Simulation summary

Fe3Ge [Pm-3m] | DFT (LDA) | lowest Γ-point phonon frequency excluding acoustic modes (imaginary reported as negative): 171.3 1/cm
strontium magnesium tungstate [I4/m, no. 87] | DFT (LDA) | lowest Γ-point phonon frequency excluding acoustic modes (imaginary reported as negative): 52.10 1/cm
B1 lithium chloride, -1% biaxial strain in the (001) plane | DFT (r2SCAN) | lowest Γ-point phonon frequency excluding acoustic modes (imaginary reported as negative): 171.5 1/cm | orientationally averaged electronic relative permittivity ε_r,∞: 2.843 | isotropically averaged refractive index n(λ → ∞): 1.686 | optical birefringence (extraordinary minus ordinary): 0.003 [expt.: unstrained LiCl (Fm-3m): electronic permittivity = 2.78; unstrained LiCl (NaCl type, Fm-3m): refractive index = 1.662 (at 589 nm, 291 K)]
AlGa2BAs4 [P3m1, no. 156], -1.5% uniaxial strain along [1-100] | DFT (PBEsol) | lowest Γ-point phonon frequency excluding acoustic modes (imaginary reported as negative): 48.77 1/cm
SnSiO4 [P2_1, no. 4] | MACE-MPA-0 (machine-learned potential) | lowest Γ-point phonon frequency excluding acoustic modes (imaginary reported as negative): 82.39 1/cm
MoTa2 [P-3m1, no. 164] | DFT (PBEsol) | lowest Γ-point phonon frequency excluding acoustic modes (imaginary reported as negative): 123.3 1/cm
α′-InAg3 [Pm-3m, no. 221] | rVV10 | lowest Γ-point phonon frequency excluding acoustic modes (imaginary reported as negative): 84.94 1/cm
GaSc2N3 [P-3m1, no. 164], -2.4% uniaxial strain along [11-20], other dimensions held | DFT (PBEsol) | lowest Γ-point phonon frequency excluding acoustic modes (imaginary reported as negative): 114.5 1/cm
anti-NiAs-type niobium nitride, +1.6% biaxial strain in the (0001) plane | DFT (PBEsol) | lowest Γ-point phonon frequency excluding acoustic modes (imaginary reported as negative): 160.5 1/cm
MoTi2HfN4 [P3m1, no. 156] | PET-MAD-S 1.6 (machine-learned potential) | lowest Γ-point phonon frequency excluding acoustic modes (imaginary reported as negative): 115.3 1/cm
Ga5InP6 [Cm, no. 8] | GFN1-xTB (tight binding) | lowest Γ-point phonon frequency excluding acoustic modes (imaginary reported as negative): 52.53 1/cm
Re2Si [I4/mmm, no. 139] | DFT (PBEsol) | lowest Γ-point phonon frequency excluding acoustic modes (imaginary reported as negative): 164.8 1/cm
Rb5AuSe3 [P-62m] | DFT (PBE) | lowest Γ-point phonon frequency excluding acoustic modes (imaginary reported as negative): 20.17 1/cm
GaIn2PAs2 [I-4m2, no. 119] | DFT (LDA) | lowest Γ-point phonon frequency excluding acoustic modes (imaginary reported as negative): 57.11 1/cm
boron nitride [P-6m2, no. 187], +4.5% biaxial strain in the (0001) plane | vdW-DF | lowest Γ-point phonon frequency excluding acoustic modes (imaginary reported as negative): 75.28 1/cm
Sn3TiS8 [R-3m, no. 166] | PET-MAD-S 1.6 (machine-learned potential) | lowest Γ-point phonon frequency excluding acoustic modes (imaginary reported as negative): 58.64 1/cm
Al5Cu [P-3m1, no. 164], -4.5% uniaxial strain along [0001] | DFT (r2SCAN) | lowest Γ-point phonon frequency excluding acoustic modes (imaginary reported as negative): 36.80 1/cm
zinc-blende GaAs [F-43m], -3% biaxial strain in the (001) plane, other dimensions held | bond-order (force field) | lowest Γ-point phonon frequency excluding acoustic modes (imaginary reported as negative): 326.0 1/cm
silicon pyrophosphate [P6_3/m, no. 176] | DFT (PBEsol) | lowest Γ-point phonon frequency excluding acoustic modes (imaginary reported as negative): 95.30 1/cm
Sn2LaCsO6 [I-42m, no. 121] | MACE-MPA-0 (machine-learned potential) | lowest Γ-point phonon frequency excluding acoustic modes (imaginary reported as negative): -110.0 1/cm
hexagonal lithium phosphide [P6_3/mmc, no. 194] | MACE-MPA-0+D3(BJ) (machine-learned potential) | lowest Γ-point phonon frequency excluding acoustic modes (imaginary reported as negative): 132.0 1/cm
Pt3AgB [P6/mmm, no. 191] | PET-OMat-S (machine-learned potential) | lowest Γ-point phonon frequency excluding acoustic modes (imaginary reported as negative): 33.06 1/cm
In3LuO6 [Cm, no. 8] | MACE-MPA-0 (machine-learned potential) | lowest Γ-point phonon frequency excluding acoustic modes (imaginary reported as negative): 22.00 1/cm
ytterbium dihydride [Pnma, no. 62] | DFT (PBEsol) | lowest Γ-point phonon frequency excluding acoustic modes (imaginary reported as negative): 72.24 1/cm | orientationally averaged electronic relative permittivity ε_r,∞: 4.803
Nb2S5 [I4/mmm] | DFT (PBE) | lowest Γ-point phonon frequency excluding acoustic modes (imaginary reported as negative): -51.46 1/cm
1T-titanium diselenide [P-3m1, no. 164], +0.5% biaxial strain in the (0001) plane | PBE+D3(BJ) | lowest Γ-point phonon frequency excluding acoustic modes (imaginary reported as negative): 140.3 1/cm
Nb2CoFeS2 [Pm] | PET-OMat-S (machine-learned potential) | lowest Γ-point phonon frequency excluding acoustic modes (imaginary reported as negative): 84.63 1/cm
sodium bismuth sulfide [R-3m, no. 166] | revPBE | lowest Γ-point phonon frequency excluding acoustic modes (imaginary reported as negative): 87.27 1/cm
NbTaS5 [I4mm, no. 107] | SevenNet-l3i5 (machine-learned potential) (remark: doubtful: it relaxed to a cell whose proportions differ from the given one's by over 8%) | lowest Γ-point phonon frequency excluding acoustic modes (imaginary reported as negative): -86.90 1/cm
cesium hexaiodostannate double perovskite | r²SCAN+SOC | lowest Γ-point phonon frequency excluding acoustic modes (imaginary reported as negative): 12.09 1/cm
MoSSe [P6_3mc, no. 186] | MACE-MPA-0+D3(BJ) (machine-learned potential) | lowest Γ-point phonon frequency excluding acoustic modes (imaginary reported as negative): 22.67 1/cm
gamma-titanium aluminide [P4/mmm, no. 123], +2.4% biaxial strain in the (100) plane | MEAM (force field) | lowest Γ-point phonon frequency excluding acoustic modes (imaginary reported as negative): 214.9 1/cm